Formula  Symmetry  System  experiment  Theory  Remark  Result
ReSe8W3  P-6m2  at a pressure of 3 GPa  -  r²SCAN  doubtful: the average over energy may be far from the value at the Fermi level itself, and can even change the other way  density of states within about 0.4 eV of the Fermi energy 0.232 states/eV per atom
Ag3Cu3Sn2  Pm  -  -  SevenNet-0 (machine-learned potential)  -  atomic volume 17.0 Å3/atom
Ti  R-3m  -  -  GGA-PBEsol  -  density of states within about 0.4 eV of the Fermi energy 1.414 states/eV per atom; total energy with respect to the P6/mmm structure 38.64 meV/atom
WMoS4  P-6m2  +1.5% biaxial strain in the (0001) plane  -  GFN1-xTB (tight binding)  doubtful: it relaxed to a cell whose proportions differ from the given one's by over 8%  atomic volume 17.7 Å3/atom
chalcopyrite AgAlTe2  -  uniaxial [100] strain of +3%, laterally clamped  unstrained AgAlTe2 (chalcopyrite, I-42d): band gap 2.27 eV (direct)  HSE  -  calculated energy band gap 1.97 eV
C8PbSi7  P3m1  -  -  HSE06@PBE  -  calculated energy band gap 0.91 eV
Ca4FeO8Ta  Cmmm  -  -  PBE+U  -  total magnetic moment per atom 0.36 Bohr magnetons per atom
Cs3NbO8  I-42m  on the lattice of Rb3NbO8  -  WC  -  calculated minimum vertical band gap 3.147 eV
CdS6Zn5  R3m  ε_[0001] = -1%, uniaxial  -  GGA-PBEsol  -  atomic volume 20.0 Å3/atom
HfMoO8V2  P2  -  -  PET-OMat-S (machine-learned potential)  -  atomic volume 12.7 Å3/atom
Se4Ti5  I4/m  +1.5% biaxial strain parallel to (001)  -  r²SCAN  -  strain component in the direction normal to (001) -0.881 %
C14GeSn  P-42m  -  -  PET-OMat-S (machine-learned potential)  without LO-TO splitting  top zone-centre optical mode 1163 1/cm
magnesite (CMgO3)  -  ε_[11-20] = +3.6%, uniaxial  -  PBE+D3  -  total energy per atom referenced to zero strain 7.161 meV/atom; longitudinal stress in uniaxial tension (+) or compression (−) 6.453 GPa
AgNiSi4  P4/mmm  at a pressure of 6 GPa  -  MACE-MPA-0 (machine-learned potential)  -  atomic volume 15.0 Å3/atom
PS3Ti  R-3  +2% (0001) biaxial strain, out-of-plane dimension fixed  -  LDA  -  total magnetic moment per atom 0.07 Bohr magnetons per atom
AgLi2  P6/mmm  -  -  GGA-PBEsol  -  density of states within about 0.2 eV of the Fermi energy 0.364 states/eV per atom; mean Fermi speed 7.908 10⁵ m/s; G_VRH 15.28 GPa; Hill-averaged Young's modulus 40.33 GPa; single-crystal elastic constant C11 54.14 GPa; single-crystal elastic constant C12 26.74 GPa
CuLiO2  C2/m  at a pressure of 5 GPa  -  GGA-PBEsol  -  lattice parameter a 5.545 Å; b lattice parameter 2.692 Å; lattice parameter c 5.450 Å; calculated density 4.850 g/cm^3; average distance from each atom to its closest neighbor 1.881 Å; minimum first-shell distance around Li 2.043 Å
ZrTiNb2N4  R3m  +1% biaxial strain in the (0001) plane  -  r²SCAN  -  atomic volume 10.9 Å3/atom
CNbTi  P3m1  -1% biaxial strain parallel to (0001)  -  GGA-PBE  -  density of states within about 0.2 eV of the Fermi energy 0.983 states/eV per atom; mean Fermi speed 2.547 10⁵ m/s; total energy per atom referenced to zero strain 3.682 meV/atom; average in-plane stress (σ_xx + σ_yy)/2 (tensile > 0) -4.449 GPa
CoH3Zr  Cmcm  -  a = 3.527, b = 10.463, c = 4.343 Å (powder, 298 K, diffraction, on the paper's own axes), density 6.5 g/cm³  GGA-PBE  -  lattice parameter a 3.537 Å; b lattice parameter 10.37 Å; lattice parameter c 4.313 Å; calculated density 6.431 g/cm^3; average distance from each atom to its closest neighbor 1.750 Å
Li2Se2V  P-4m2  -  -  r²SCAN  -  total magnetic moment per atom 0.60 Bohr magnetons per atom
O4SiSn  Cmmm  ε_[100] = -0.5%, uniaxial  -  MACE-MPA-0 (machine-learned potential)  -  atomic volume 10.2 Å3/atom
C2Ge2PbSi3  Cmm2  ε_[001] = -2%, uniaxial  -  r²SCAN  -  density of states within about 0.2 eV of the Fermi energy 0.254 states/eV per atom; total energy per atom referenced to zero strain 2.583 meV/atom; longitudinal stress in uniaxial tension (+) or compression (−) -2.518 GPa
W2S3Se  Cm  -0.5% uniaxial strain along [010]  -  GFN1-xTB (tight binding)  -  calculated energy band gap 1.63 eV